Simulation summary

MACE-MPA-0 (machine-learned potential) predicts that CaB6 (Pm-3m) has a volume of 10.1 Å³/atom. In experiments on it, the volume is 10.21 Å³/atom (diffraction).
PBE gives La2Co3 (Cmce) a volume of 19.2 Å³/atom. In the lab, it shows a volume of 19.59 Å³/atom (diffraction).
PBE gives GePb8C (Imm2) a volume of 35.8 Å³/atom.
PBEsol predicts that TaSbO5 (P2/m) has a volume of 12.2 Å³/atom.
PBE+U predicts that Ni2V2Ta2O9 (P-3c1) has a volume of 11.4 Å³/atom.
PBEsol predicts that MgCdC12 (P6/mmm) (at 15 GPa) has a volume of 9.5 Å³/atom.
PET-MAD-S 1.6 (machine-learned potential) predicts that Cu6TeSe5 (P3m1) has a volume of 20.5 Å³/atom.
PET-OMat-S (machine-learned potential) predicts that Ge3C (R3m) has a volume of 17.6 Å³/atom.
PBEsol gives ordered GaAs0.5Sb0.5 (R3m) (ε_[0001] = +3%, uniaxial) a volume of 26.1 Å³/atom.
PBE+D3(BJ) gives CdSnPSb (R3m) a volume of 29.7 Å³/atom.
PBEsol gives Ba2InSbO6 (R-3) a volume of 14.3 Å³/atom.
LDA predicts that ZrSiTe (P4/nmm) has a volume of 20.0 Å³/atom. Experiment gives ZrSiTe (P4/nmm) a volume of 21.58 Å³/atom (diffraction).
MACE-MPA-0 (machine-learned potential) predicts that cubic NiO (P = 20 GPa) has a volume of 8.8 Å³/atom. As measured, NiO (Fm-3m) at ambient pressure has a volume of 9.08 Å³/atom (diffraction).
PBEsol gives C15 NaPt2 (Fd-3m) a volume of 17.4 Å³/atom. Measurements on NaPt2 (Fd-3m) find a volume of 17.45 Å³/atom (diffraction).
LDA predicts that Ta2WN3 (P-6) has a volume of 10.9 Å³/atom.
optB88-vdW gives ordered Sn0.25Ge0.75S (Pm) (ε_[100] = +0.5%, uniaxial) a volume of 23.3 Å³/atom.
PBEsol predicts that La2ZnHfO6 (Fm-3m) has a volume of 12.9 Å³/atom.
r2SCAN predicts that Nb2Ti3W3N8 (P3m1) has a volume of 10.2 Å³/atom.
MACE-MPA-0 (machine-learned potential) predicts that In2ScGa2AlN6 (Cm) (ε_[001] = -0.5%, uniaxial) has a volume of 13.3 Å³/atom.
PBE gives Ba2TiSnO6 (P4mm) (biaxial ε∥ = -1%, (001) plane) a volume of 13.8 Å³/atom.
PET-MAD-S 1.6 (machine-learned potential) predicts that LiAlPBr (P63mc) has a volume of 24.7 Å³/atom.
PBEsol predicts that ordered Zr0.5Ti0.5O2 (C2/m) (biaxial ε∥ = +1.5%, (010) plane) has a volume of 13.5 Å³/atom.
PBEsol predicts that SnCdZn2O4 (Pm) has a volume of 13.8 Å³/atom.
PBE predicts that ordered AlAs0.5Sb0.5 (P-4m2) has a volume of 26.9 Å³/atom.